orthorhombic Ta₅Ru₆Cu (Immm) by PBEsol+DMFT at 600 K with a fixed double counting, paramagnetic => Eg (DMFT, paramagnetic) 0.0 eV, mass enhancement m*/m from DFT+DMFT 1.10, electronic specific heat coefficient γ per formula unit from dynamical mean-field theory 17.4 mJ/(mol K²), instantaneous on-site magnetic moment m_inst (DMFT) 1.49 Bohr magnetons, DMFT persistent local moment 0.11 Bohr magnetons
orthorhombic CaNi₂P₄ (Fddd), u: 8.5, double counting: fixed, bands: r2scan, kelvin: 600 by r2SCAN+DMFT at 600 K with U = 8.5 eV and a fixed double counting, paramagnetic => Eg (DMFT, paramagnetic) 0.0 eV, mass enhancement m*/m from DFT+DMFT 1.14
orthorhombic Ti₃MoIr₂ (Cmmm) by r2SCAN+DMFT at 600 K with a fixed double counting, paramagnetic => Eg (DMFT, paramagnetic) 0.0 eV, mass enhancement m*/m from DFT+DMFT 1.07, electronic specific heat coefficient γ per formula unit from dynamical mean-field theory 5.3 mJ/(mol K²), instantaneous on-site magnetic moment m_inst (DMFT) 1.671 Bohr magnetons, DMFT persistent local moment 0.06 Bohr magnetons
tetragonal SrPd₂Ge₂ (I4/mmm), u: 1.0, j: 0.12, double counting: fixed, bands: r2scan, kelvin: 600 by r2SCAN+DMFT at 600 K with U = 1 eV, J = 0.12 eV and a fixed double counting, paramagnetic => Eg (DMFT, paramagnetic) 0.0 eV, mass enhancement m*/m from DFT+DMFT 1.00, maximum single-axis long-lived local moment of the paramagnetic phase from DMFT 0.01 Bohr magnetons, maximum DMFT instantaneous local moment √⟨m_z²⟩ 0.743 Bohr magnetons; vs lab value: SrPd2Ge2 (I4/mmm): band gap 0 eV (a metal, no gap)